Y4Zn4AlPb intermetallic [P4/m, tetragonal], -1.6% (100) biaxial strain by HSE → volume 22.3 Å³/atom
SrCoAl2 intermetallic [Cmcm, orthorhombic] by GGA-PBEsol → volume 20.1 Å³/atom
Mn5Pd [Amm2] by GGA-PBEsol → volume 11.0 Å³/atom
Ir2CuAl4 intermetallic [R-3m, rhombohedral] by GGA-PBEsol → volume 14.6 Å³/atom
Pt5Ga3 intermetallic [Pbam, orthorhombic] by r²SCAN → volume 14.9 Å³/atom [experiment: Pt5Ga3 (Cmmm): volume 14.74 Å³/atom (diffraction)]
CH6F6N3Sb [R-3m, rhombohedral] by rVV10 → volume 10.1 Å³/atom
vanadium chromium ruthenium nitride (V2CrRuN4) [P3m1, trigonal] by GGA-PBEsol → volume 8.5 Å³/atom
lithium barium ruthenium oxide (LiBa2RuO6) [Fm-3m, cubic] by DFT-LDA → volume 12.3 Å³/atom
lanthanum scandium gallium oxide (La2ScGaO6) [C2/m, monoclinic] by HSE → volume 12.5 Å³/atom
FeCo2Sn intermetallic [P4/mmm, tetragonal], +1.6% (001) biaxial strain by MACE-MPA-0 (machine-learned potential) → volume 13.5 Å³/atom
tungsten telluride (WTe2) [P63mc, hexagonal] by rev-vdW-DF2 → volume 25.1 Å³/atom
β-PbO [Pbcm, orthorhombic] by r2SCAN+D3(BJ) → volume 19.4 Å³/atom [experiment: volume 19.30 Å³/atom (diffraction)]
Al5Sb3Se3 [Pmm2, orthorhombic], [010] axis strained uniaxially by +2.4% by HSE → volume 28.8 Å³/atom
iron palladium antimonide (FePdSb) [P4/nmm, tetragonal] by rVV10 → volume 17.6 Å³/atom
Ir2Sn2SeS [Pc], -2.4% biaxial strain in the (010) plane by r²SCAN → volume 19.0 Å³/atom
TaNb10 intermetallic [C2/m, monoclinic], pressure: 15 GPa by GFN1-xTB (tight binding) → volume 17.1 Å³/atom
LaEuAg2Cu2Ge4 [C222] by SevenNet-0 (machine-learned potential) → volume 19.8 Å³/atom
LaPS [Pnma, orthorhombic], [100] axis strained uniaxially by +3% by HSE → volume 23.3 Å³/atom
Na2PbSiSe4 [I-42m] by PET-MAD-S 1.6 (machine-learned potential) → volume 30.9 Å³/atom
Pb4SSeTe2 [C2/m, monoclinic] by GGA-PBEsol → volume 30.0 Å³/atom
ScZnBi [I4/mmm] by r²SCAN → volume 23.4 Å³/atom
ZrLiGe [I4/mmm] by r²SCAN → volume 17.8 Å³/atom
thallium gallium aluminum antimonide (Tl3GaAlSb5) [Imm2, orthorhombic], +1.6% (010) biaxial strain by r²SCAN → volume 34.6 Å³/atom
ordered Sn0.4Ge0.6S [Immm, orthorhombic] by r²SCAN → volume 21.6 Å³/atom